DFT results

Compound & Space group & Case & Theory & Remark & Calculated VBM–CBM gap [eV] & observed \\
\hline
ReSeS & P-1 & - & HSE06 hybrid DFT & - & 1.79 & ReSeS (alloy, P-1): optical gap 1.39 eV (exciton peak in optical absorption) \\
Ca2BiO2(AsO4) & Cmc21 & - & DD-r2SCANH with spin-orbit coupling & - & 5.37 & - \\
Rb3(CO3)2 & Pnnm & - & HSE06 hybrid DFT & - & 0.00 & - \\
Lu2Te4O11 & C2/c & - & HSE06 hybrid DFT & - & 4.71 & - \\
Na2Ba6Nb2O9(PO4)2 & P-3m1 & - & HSE06 hybrid DFT & - & 4.75 & - \\
Sr3Nb2O8 & R-3m & - & HSE06 hybrid DFT & - & 5.84 & - \\
NaTlS3 & Cm & - & HSE06 with spin-orbit coupling & - & 1.72 & - \\
Ag2HgGeTeS3 & Cm & start: HSE06 & GW (G0W0 from HSE06) & - & 1.06 & - \\
NdInO3 & Pnma & - & HSE06 hybrid DFT & 4f levels left out & 4.24 & optical gap 4.13 eV (powder, diffuse reflectance) \\
Cd2UO5 & C2/c & - & DD-RSH-CAM with spin-orbit coupling & - & 5.19 & - \\
MnSeO4 & Pnma & - & r2SCAN+U+rVV10 & - & 2.47 & - \\
Ti15RuS32 & R-3m & - & HSE06 hybrid DFT & - & 0.00 & - \\
Y2CoSn6 & Cmmm & - & r2SCAN meta-GGA & - & 0.00 & - \\
α-GeSe & Pnma & - & HSE06 hybrid DFT & - & 1.36 & band gap 1.08 eV (indirect) \\
MgGa2SnN4 & I-42m & - & QSGW & - & 3.42 & - \\
HfTi2N4 & Cmcm & - & DFT (PBEsol) & - & 0.00 & - \\
Ga24SnSi5O48 & P2/m & - & r2SCANh & - & 4.27 & - \\
Rb2CO3 & P21/c & - & HSE06 hybrid DFT & - & 5.31 & - \\
Rb2CdSnTe4 & I-42m & - & DD-r2SCANH with spin-orbit coupling & - & 1.72 & - \\
LiPd2Ag & I4/mmm & - & r2SCAN meta-GGA & - & 0.00 & - \\
CoMo3Sb4O4F36 & P1 & - & HSE06 hybrid DFT & - & 2.94 & - \\
Mn11Sb8 & Pnma & - & r2SCAN meta-GGA & - & 0.00 & - \\
Cu2GeSe2S & Imm2 & - & HSE06 hybrid DFT & - & 0.19 & - \\
CsLaZnTe3 & Cmcm & - & HSEsol & - & 2.21 & band gap 2.12 eV (orthorhombic, approximate) \\
ordered CdTe0.75Se0.25 & P-43m & - & HSE06 hybrid DFT & - & 1.44 & - \\
MgRu2O6 & P-31m & - & HSE06 hybrid DFT & - & 1.98 & - \\
SrSnTeO6 & P312 & - & HSE06 hybrid DFT & - & 4.59 & - \\
CuPdSe4 & P2/c & - & HSE06 hybrid DFT & - & 0.00 & - \\
Ga3O3N & Imm2 & - & r2SCAN meta-GGA & - & 1.45 & - \\
SrGa2O4 & Ama2 & - & HSE06 hybrid DFT & - & 4.53 & SrGa2O4 (phase not stated): optical gap 4.7 eV (optical absorption) \\
Zr8C4O3 & R-3m & - & DFT-LDA & - & 0.00 & - \\
alpha-PbO2-type SnO2 & - & - & G0W0 with spin-orbit coupling & - & 3.70 & SnO2 (Pbcn): band gap 3.74 eV (film, optical transmission) \\